DFT results

When SmOBr (P4/nmm) is measured, the formation enthalpy is -941.3 kJ/mol (with estimated heat capacities, at 298 K, by Knudsen effusion). OFR2 gives SmOBr [P4/nmm, no. 129] (remark: doubtful: it includes the strain energy of another functional's geometry) a formation energy per atom of -2.86 eV atom⁻¹.